Task: estimate the LDA result for AgCu3O2 (Cmce) (+1% biaxial strain in the (001) plane).
Answer: mean electron effective mass 0.84 m_e

Q: What does PET-OMAD-S (machine-learned potential) give for YTaO4 (yttrium tantalum oxide) (No. 12)?
A: The volume is 15.1 Å³/atom.
Measurements on YTaO4 (P2/c) find a volume of 12.22 Å³/atom (diffraction).

Q: What does GGA-PBEsol give for SnGeC2 (Cm) (+1% biaxial strain in the (001) plane)?
A: The calculated smallest direct gap is 1.814 eV.

Task: estimate the LDA result for ordered MgS0.5Se0.375Te0.125 (No. 156) (+2.25% equibiaxial strain in (0001), other strain components zero).
Answer: mean electron effective mass 0.19 m_e

Q: What does GGA-PBE give for As4 B2 Ba3 (No. 19) (remark: doubtful: it includes the strain energy of another functional's geometry)?
A: The formation energy is -0.58 eV/atom.

Q: What does SevenNet-l3i5 (machine-learned potential) give for ZrWN2 (zirconium tungsten nitride) (No. 164) (remark: without LO-TO splitting)?
A: The highest zone-center phonon frequency is 529 cm-1.

Q: What does GGA-PBE give for Pt3Ir5Si8 (platinum iridium silicide) (No. 8)?
A: The volume is 14.8 Å³/atom.

Q: What does r²SCAN give for Pb3HfTi2O9 (lead hafnium titanium oxide) (No. 65)?
A: The formation energy is -2.59 eV/atom.

Q: What does GGA-PBEsol give for ordered Ga0.25In0.25Al0.5N (No. 123) (4 GPa) (remark: doubtful)?
A: The hole mass (harmonic mean over directions) is 0.480 m_e.

Q: What does GGA-PBEsol give for Pb2SnTiO6 (lead tin titanium oxide) (No. 25) (remark: without LO-TO splitting)?
A: The highest zone-center phonon frequency is 715 cm-1.

Q: What does PBE+D3(BJ) give for ordered W0.75Mo0.25S2 (No. 187) (+2.4% [0001] uniaxial strain) (remark: without LO-TO splitting)?
A: The highest zone-center phonon frequency is 466 cm-1.

Task: estimate the GGA-PBE result for Ba1 F1 N1 Sr1 (No. 160).
Answer: mean electron effective mass 0.68 m_e